{"formula": "α-GeSe", "sg": "Pnma, #62", "xc": "r²SCAN+rVV10", "a-axis length [Å]": 10.97, "unit cell dimension b [Å]": 3.802, "cell parameter along the c axis [Å]": 4.539, "density [g cm⁻³]": 5.321, "mean nearest-neighbour (NN) spacing [Å]": 2.558, "average distance from Se to its 3 nearest neighbors [Å]": 2.560, "experiment": "a = 10.828, b = 3.834, c = 4.382 Å (orthorhombic Pnma, 300 K, Pnma setting, powder XRD, on the paper's own axes), density 5.56 g/cm³ (orthorhombic)"}
{"formula": "Mg3Ga2O6", "sg": "R3m, #160", "case": "under biaxial strain of -2.4% in the (0001) plane", "xc": "r²SCAN", "softest optical mode frequency at q = 0 (negative if unstable) [cm⁻¹]": 62.36, "average electronic part of the relative permittivity": 3.271, "polarization-averaged long-wavelength refractive index": 1.808, "birefringence Δn (ne − no)": -0.037}